First-principles data

At the DFT-r2SCAN level, Pd$_{4}$Cu$_{3}$Ga (space group Pmmm) (remark: doubtful: it includes the strain energy of another functional's geometry) shows an energy relative to the I4/mmm ordering of 13.82 meV/atom. According to DFT-HSE06, V2B (space group I4/mcm) (at 5 GPa) has a calculated VBM–CBM gap of 0.0 eV. At the r²SCAN+D4 level, AgAl2Se4 (space group P-42m) (on the lattice of AgAl2Te4) shows a density of electronic states g(E) within roughly 0.2 eV on either side of the Fermi level of 0.890 states/eV per atom. At the HSE06+D3(BJ) level, C$_{4}$S$_{6}$ (space group P2$_{1}$/c) (at 3 GPa) shows a calculated smallest valence-to-conduction band gap at the same k-point of 1.913 eV. At the DFT-HSE06 level, anticotunnite Li$_{2}$O (at 8 GPa) shows a maximum first-shell bond length around oxygen of 2.036 Å and a dilatation ΔV/V of -7.613 %. At the DFT-HSE06 level, Cu2AuGaSe4 (space group I-42m) shows a calculated VBM–CBM gap of 0.0 eV. According to DFT-PBEsol, V$_{3}$Al$_{2}$ (space group P4/mbm) (at 10 GPa) has a density of electronic states g(E) within roughly 0.2 eV on either side of the Fermi level of 0.514 states/eV per atom. At the DFT-r2SCAN level, OsSn$_{2}$ (space group I4/mcm) shows a calculated VBM–CBM gap of 0.0 eV. According to DFT-r2SCAN, ε-Ti$_{2}$N (space group P4$_{2}$/mnm) has a density of electronic states g(E) within roughly 0.2 eV on either side of the Fermi level of 0.453 states/eV per atom. According to DFT-HSE06, Ni$_{5}$Li$_{2}$Sn (space group I4/mmm) has a formation energy per atom of 0.0 eV/atom. According to DFT-r2SCAN, Sr$_{5}$O$_{4}$Se (space group C2/m) (remark: doubtful) has an electron band mass of 0.57 m₀. According to DFT-r2SCAN, BaAg$_{2}$AlSe$_{4}$ (space group I-42m) (on the lattice of BaAg2InSe4) has a nearest-neighbor distance averaged over all atoms of 2.619 Å and an average Al-site bond length (4 nearest neighbors) of 2.415 Å. At the DFT-HSE06 level, ScMn$_{2}$Ga$_{4}$ (space group I4/mmm) (remark: doubtful) shows an elastic stiffness c44 of 37.95 GPa, a Poisson's ratio (Voigt–Reuss–Hill average) of 0.241, a longitudinal acoustic velocity (polycrystalline average) of 4.562 km s⁻¹, a polycrystalline shear wave velocity of 2.664 km s⁻¹ and a Debye temperature from elastic wave velocities of 343.5 K. At the HSE06+BSE level, MgMoN2 (space group P63/mmc) (+1.5% shear strain between [11-20] and [0001]) shows a median optical transition energy of 4.526 eV. At the rVV10 level, C$_{18}$H$_{19}$F$_{2}$FeN$_{6}$O$_{3}$S$_{2}$ (space group Cc) (remark: doubtful: the run may have ended in a false, metastable or unconverged electronic or spin state) shows a formation energy per atom of -0.3 eV/atom. According to HSE12, IrCo$_{5}$Pt$_{2}$ (space group Amm2) has a magnetic moment of 1.5 μ_B/atom. According to SevenNet-0 (machine-learned potential), Co$_{2}$Pt$_{7}$ (space group P-31m) has a formation energy per atom of 0.0 eV/atom. According to DFT-r2SCAN, TaW$_{3}$Mo$_{4}$Ru$_{4}$Pt$_{4}$ (space group Immm) (-1.5% biaxial strain in the (001) plane) has a V/N of 15 Å^3/atom. According to DFT (LDA), MnPd3 (space group P63/mmc) has a calculated VBM–CBM gap of 0.0 eV. At the revTPSS level, trigonal yttrium lutetium aluminum oxide (YLuAl₂O₆) (space group P3̄m1) (+1% axial strain in the [11̄00] direction) shows an electron band mass of 0.37 m₀. At the DFT-r2SCAN level, Os$_{9}$O$_{10}$ (space group P-1) shows a density of electronic states g(E) within roughly 0.4 eV on either side of the Fermi level of 0.584 states/eV per atom. According to DD-RSH-CAM, LaCuSe$_{2}$ (space group P6$_{3}$/mmc) has a calculated VBM–CBM gap of 3.4 eV. According to DFT-HSE06, Y$_{3}$Cd$_{2}$Al$_{7}$ (space group R-3m) (remark: doubtful: it includes the strain energy of another functional's geometry) has a formation energy per atom of -0.4 eV/atom. According to DFT-PBEsol, CsSnPBr$_{6}$ (space group P312) has an elastic stiffness c33 of 12.22 GPa, an elastic stiffness c44 of 4.92 GPa, a Poisson's ratio (Voigt–Reuss–Hill average) of 0.411, a longitudinal acoustic velocity (polycrystalline average) of 2.072 km s⁻¹, a polycrystalline shear wave velocity of 0.806 km s⁻¹ and a Debye temperature from elastic wave velocities of 80.10 K. At the DFT-PBEsol level, MgCd2Zn2O5 (space group I-4m2) shows a directional harmonic mean hole mass ⟨1/m$_{h}$*⟩⁻¹ of 0.293 m₀, a polycrystalline shear modulus in the Voigt-Reuss-Hill approximation of 28.61 GPa, a VRH-averaged elastic modulus E of 79.66 GPa, an elastic stiffness c11 of 178.1 GPa and an elastic stiffness c12 of 73.60 GPa. At the MS-B86bl level, Ca3FeNb2O9 (space group P-3m1) (at 3 GPa) (remark: doubtful: the run may have ended in a false, metastable or unconverged electronic or spin state) shows a density of electronic states g(E) within roughly 0.4 eV on either side of the Fermi level of 0.354 states/eV per atom, a spin polarization near the Fermi level of -4.61 % and a maximum local spin moment of 2.363 Bohr magnetons. At the RPA@r²SCAN level, Sb$_{2}$B$_{2}$P$_{3}$As (space group P3m1) shows a formation energy per atom of 0.0 eV/atom. At the DFT-HSE06 level, AuIn$_{2}$ (space group I4/mcm) shows a V/N of 22 Å^3/atom. Experimentally, AuIn2 (Fm-3m) has a volume of 22.91 Å³/atom (diffraction). According to DFT-PBEsol, FeCoNi$_{2}$ (space group Pmm2) (+2.25% shear strain between [001] and [100]) has a magnetic moment of 1.4 μ_B/atom. At the DFT-HSE06 level, Zr$_{3}$HfSb$_{2}$As$_{2}$ (space group P-6m2) shows a calculated VBM–CBM gap of 0.0 eV. According to mBEEF, Pd$_{8}$Al (space group I4/mmm) (at 3 GPa) has a V/N of 14 Å^3/atom. According to DFT-HSE06, TiSn$_{2}$PtS$_{8}$ (space group Cm) (on the lattice of TiSn2PtSe8) has a calculated VBM–CBM gap of 0.5 eV.